We ran r²SCAN on Ta2O5 [Cmmm] and found that its enthalpy of formation is -3.07 eV per atom. In the lab, Ta2O5 (phase not stated) shows a formation enthalpy of -489 kcal/mol (298 K).
We ran MACE-MPA-0 (machine-learned potential) on Cu4BN2Cl [P4/mmm] and found that its enthalpy of formation is 0.10 eV per atom.
When WSTe [R3m] is calculated with PET-OMat-S (machine-learned potential) (remark: doubtful: it includes the strain energy of another functional's geometry), the enthalpy of formation is -0.36 eV per atom.
When Cr3P [I-42m] is calculated with PBEsol, the enthalpy of formation is -0.41 eV per atom. As measured, Cr3P (I-4) has a formation enthalpy of -184 kJ/mol (give or take 0.017, at 298 K, from vapour pressures by Knudsen effusion).
We ran MACE-MPA-0 (machine-learned potential) on Fe3Ge [Pm-3m] and found that its enthalpy of formation is -0.08 eV per atom.
We ran MACE-MPA-0 (machine-learned potential) on B2NP [P3m1] (remark: doubtful: it includes the strain energy of another functional's geometry) and found that its enthalpy of formation is 0.04 eV per atom.
When RhCo11 [Pmm2] is calculated with PBEsol, the enthalpy of formation is 0.02 eV per atom.
When ordered ZrSe0.75S0.25 [Pm-3m] is calculated with PET-OMat-S (machine-learned potential), the enthalpy of formation is -1.07 eV per atom.